Formula  Space group  Case  Theory  Result  experiment
LaVN<sub>3</sub>  P2<sub>1</sub>/c  temperature: 900, bands: hse06, carriers: electrons, doping: 19  derived from AMSET without the carriers' screening of phonons (r2SCAN's bands fitted to HSE06's, with spin-orbit coupling), and from the phonons' Boltzmann equation (r2SCAN)  ZT_max (n-type, T = 900 K, κ<sub>ph</sub> scaled from 300 K) 0.075  -
La3AsS2  Immm  -  r²SCAN  density ρ 5.69 g/cm^3; formation energy with respect to competing phases -2 meV per atom; total DOS at the Fermi energy 0.44 per eV per atom  -
Th<sub>2</sub>Cu<sub>7</sub>Ga<sub>3</sub>  P2/m  -  r²SCAN  ΔH<sub>f</sub> -0.34 eV per atom  -
BaCu<sub>2</sub>Se<sub>2</sub>  Pnma  -  HSE06+D3  volume 20.6 Å^3/atom  volume = 21.78 Å³/atom (diffraction)
BaZn  Pnma  -  r²SCAN  ΔH<sub>f</sub> -0.18 eV per atom  -
In<sub>2</sub>V<sub>2</sub>O<sub>7</sub>  Fd-3m  -  r2SCAN+U  calculated lowest direct bandgap 1.08 eV; calculated E<sub>g</sub>^SOC 0.62 eV  -
Ca<sub>3</sub>UO<sub>6</sub>  R-3  -  HSE06  HSE06 BTE lattice thermal conductivity κ<sub>L</sub> in the best-conducting direction at 300 K 5.58 W/(m·K)  -
Pr<sub>3</sub>InO  Pm-3m  -  r2SCAN+rVV10  ΔH<sub>f</sub> -1.58 eV per atom  -
AgIn<sub>3</sub>Sb<sub>2</sub>Te<sub>2</sub>  P-4m2  -  r2SCANh  volume 34.4 Å^3/atom  -
C-type AlP<sub>3</sub>O<sub>9</sub>  -  -  r²SCAN  hydrostatic piezoelectric charge coefficient 0.21 pC/N; maximum shear piezoelectric coefficient 0.4 pC/N; largest squared coupling factor of the thickness-shear mode 0.0 %  -
ZnInGaO<sub>4</sub>  R3m  -  AMSET without the carriers' screening of phonons (r2SCAN's bands fitted to HSE06's, with spin-orbit coupling)  relative contribution of polar optical phonons to electron scattering in the pure crystal at 600 K 97 %; AMSET n-type PF_best/PF_worst at 600 K and the optimal doping for the best axis 1.0; maximum n-type power factor along the best axis at 600 K (AMSET) 2.2 μW/(cm K²); n-type electrical conductivity from AMSET at a carrier density of 10¹⁹ cm⁻³ and T = 600 K 54 S/cm; electron mobility at n = 10¹⁹ cm⁻³ and 600 K (AMSET) 34 cm²/(V s)  -
TiSn<sub>2</sub>  Fddd  -  isotropic Eliashberg theory in PBEsol  isotropic Migdal–Eliashberg critical temperature 1.3 K  -